Relaxed structures from a DFT study of Sc on Be's site in BeO (P63mc)

They can include metastable forms and reference structures, such as a clean host or a free molecule. Learned potentials proposed many of the starting structures, and made any amorphous part.

A periodic cell (Be51O52Sc, charge -5), relaxed in DD-RSH-CAM:
104
Lattice="6.7271 6.991 0 -2.6908 9.3213 0 4.0363 2.3303 8.741" pbc="T T T"
Be 1.373 3.994 0.083
Be 5.307 6.139 0.085
Be -1.277 8.452 0.103
Be 3.923 8.532 0.098
Be 0.112 10.826 0.087
Be 5.345 10.991 0.1
O 4.047 3.886 1.623
O 0.009 6.189 1.642
O 2.694 6.256 1.609
O 1.318 8.543 1.643
O 2.686 10.856 1.612
O 4.052 13.201 1.612
O 1.403 3.947 1.722
O 5.408 6.149 1.728
O 0.066 10.889 1.725
O -1.344 8.456 1.754
O 3.961 8.591 1.755
O 6.731 8.553 1.825
O 5.308 10.914 1.756
Be 2.683 3.102 2.148
Be 4.034 5.47 2.126
Be 2.73 12.4 2.083
Be 1.362 5.464 2.207
Be 0.001 7.741 2.221
Be 2.665 7.787 2.21
Be 5.375 7.77 2.17
Be -1.338 10.083 2.183
Be 1.358 10.093 2.206
Be 4.005 10.116 2.232
Be 6.719 10.119 2.171
Be 5.372 12.439 2.21
Be 4.041 14.718 2.231
O 2.633 3.084 3.707
O 4.018 5.501 3.684
O 2.753 12.377 3.655
O 1.346 5.467 3.818
O 0.013 7.758 3.814
O 2.688 7.771 3.82
O 5.372 7.776 3.832
O 8.075 7.761 3.825
O 1.356 10.082 3.82
O 4.036 10.088 3.849
O 6.706 10.123 3.83
O 5.382 12.434 3.82
O 4.038 14.736 3.842
Be 4.042 3.879 3.949
Be 1.326 3.907 4.361
Be 2.692 6.215 4.369
Be 5.394 6.219 4.363
Be 1.344 8.523 4.434
Be 4.033 8.532 4.381
Be 6.733 8.553 4.351
Be -0.001 10.876 4.359
Be 2.686 10.854 4.372
Be 5.375 10.886 4.38
Be 4.029 13.197 4.371
Be 6.716 13.221 4.434
Be 5.4 15.54 4.429
O 4.073 3.882 5.381
O 2.761 6.207 5.941
O 5.421 6.278 5.928
O 9.394 8.608 5.935
O 2.728 10.809 5.933
O 7.985 10.891 5.921
O 3.999 13.142 5.945
O 1.376 8.364 5.964
O 4.053 8.526 6.008
O 6.732 8.574 5.997
O 5.352 10.867 6.007
O 6.556 13.271 5.963
O 5.526 15.65 5.962
Be 3.026 3.242 6.374
Be 4.01 5.099 6.38
Be 2.433 12.624 6.394
Be 2.666 7.71 6.507
Be 5.411 7.741 6.51
Be 8.134 7.777 6.493
Be 3.996 10.086 6.522
Be 6.738 10.142 6.51
Be 5.349 12.474 6.505
Be 6.729 14.758 6.461
Be 6.031 5.061 6.803
Be 1.371 10.892 6.8
Be 8.757 12.001 6.797
O 8.044 7.701 8.196
O 2.645 7.827 8.198
O 5.441 7.819 8.186
O 4.048 10.014 8.201
O 6.65 10.132 8.191
O 5.457 12.43 8.194
O 6.729 14.755 8.201
O 6.697 5.4 8.292
O 8.121 12.418 8.286
O 8.06 17.133 8.282
Sc 4.031 3.886 8.364
O 4.027 5.856 8.594
O 9.049 9.898 8.604
O 3.046 12.206 8.583
Be 4.047 8.501 8.701
Be 6.75 8.585 8.685
Be 5.337 10.88 8.702
Be 6.771 13.194 8.66
Be 5.361 15.497 8.655
Be 8.056 15.577 8.662
